| formula | space group | case | functional | remark | theoretical E$_{g}$^dir [eV] | expt. |
|---|---|---|---|---|---|---|
| cubic Ba$_{2}$ZrPbO$_{6}$ | Fm$\bar{3}$m | +1.5% biaxial strain parallel to (111) | PBE | - | 2.189 | - |
| hexagonal WMoSe$_{2}$Te$_{2}$ | P$\bar{6}$m2 | - | rev-vdW-DF2 | - | 0.452 | - |
| rhombohedral BiSbSTe$_{2}$ | R3m | - | PBE+D3(BJ) | - | 0.526 | - |
| trigonal PtZrS$_{4}$ | P$\bar{3}$m1 | - | PBE+D3(BJ) | doubtful: the gap is so narrow that the bands may be crossed or inverted | 0.869 | - |
| MoSe3 | P21/m | - | HSE06 | doubtful: the step to a band edge, which was taken from another method's bands, may not hold here | 0.628 | - |
| rhombohedral K$_{4}$Cl$_{3}$Br | R$\bar{3}$m | +2% biaxial strain parallel to (0001) | PBE+D3 | - | 4.437 | - |
| trigonal In$_{5}$ScN$_{6}$ | P31m | same cell size and shape as In$_{5}$AlN$_{6}$ | r2SCAN | - | 1.144 | - |
| monoclinic Pb$_{2}$ZrSnSe$_{6}$ | Cm | shear strain of +2.25% between the [100] and [010] directions | r2SCAN | - | 1.202 | - |
| YScInN3 | P3m1 | - | GW (G0W0@PBE) | - | 2.883 | - |
| cubic Li$_{3}$Sb | Fm$\bar{3}$m | - | GW (G0W0@PBEsol) | - | 3.044 | Li3Sb (Fm-3m): smallest direct gap 3.1 eV (film, optical) |
| tetragonal SiO$_{2}$ | I4$_{1}$/amd | - | LDA | - | 6.418 | SiO2 (P42/mnm): optical gap 8.75 eV (single crystal, 290 K, optical absorption threshold) |
| monoclinic Cd$_{3}$HgTe$_{4}$ | Pm | ε_[010] = +1.5%, uniaxial | HSE06@PBE | - | 0.826 | Cd0.75Hg0.25Te (alloy, F-43m): optical gap 1.03 eV (film, electrodeposited, annealed at 300 C, optical absorption) |
| tetragonal Pb$_{2}$SnTiO$_{6}$ | P4/mmm | - | HSE06 | - | 3.048 | - |
| tetragonal NaBaZrBiO$_{6}$ | P4/nmm | ε_[110] = -1.5%, uniaxial | r2SCAN | - | 2.090 | - |
| cubic Li$_{2}$O | Fm$\bar{3}$m | - | HSE06@PBE | - | 6.888 | - |
| hexagonal Zn$_{2}$In$_{2}$O$_{5}$ | P6$_{3}$/mmc | +1% biaxial strain parallel to (0001) | PBE0@PBE | - | 3.221 | - |
| 4H-SiC | - | ε_[0001] = -1%, uniaxial | HSE06 | - | 4.446 | unstrained SiC (3C, F-43m): smallest direct gap 6.0 eV (298 K) |
| monoclinic MgZn$_{2}$Te$_{3}$ | Cm | ε_[100] = +2%, uniaxial | PBEsol0 | - | 2.688 | - |
| monoclinic YSc$_{4}$N$_{5}$ | C2/m | +1% biaxial strain parallel to (001) | PBE0 | - | 2.532 | - |
| Si2GeSn | P-4m2 | -3% uniaxial strain along [001] | HSE06@PBE | - | 0.551 | - |
| SiGe | Pmm2 | +1.5% biaxial strain in the (001) plane | B3LYP | - | 1.633 | - |
| tetragonal PbTiO$_{3}$ | P4mm | 8 GPa | GLLB-SC | - | 3.164 | - |
| W$_{2}$SeS$_{3}$ | - | free-standing 2D crystal | LDA | - | 1.864 | - |
| cubic Ba$_{2}$ZrSnO$_{6}$ | Fm$\bar{3}$m | - | PBE | - | 3.746 | BaZr0.5Sn0.5O3 (alloy, Pm-3m): band gap 4.2 eV (UV-vis diffuse reflectance at room temperature) |
| orthorhombic Sr$_{6}$SiGeO$_{2}$ | Pmma | under biaxial strain of +2.4% in the (001) plane, other dimensions fixed | PBE | - | 0.291 | - |
| zinc-blende GaP | - | - | GW (G0W0@LDA) | - | 2.305 | smallest direct gap 2.74 eV |
| SrC$_{2}$-I | - | - | HSE06@PBE | - | 3.758 | - |
| tetragonal B$_{2}$PN | P$\bar{4}$m2 | -0.8% biaxial strain parallel to (001) | HSE06 | - | 1.394 | - |
| cubic BAs | - | - | rev-vdW-DF2 | - | 3.257 | smallest direct gap 4.12 eV (298 K, ellipsometry) |
| zinc-blende InP | - | - | B3LYP | - | 1.470 | band gap 1.35 eV (cubic (-43m)) |
| hexagonal MoSSe | P$\bar{6}$m2 | - | rev-vdW-DF2 | - | 0.907 | - |
| trigonal Ba$_{2}$NF | P$\bar{3}$m1 | +1.5% biaxial strain parallel to (0001) | GLLB-SC | - | 3.618 | - |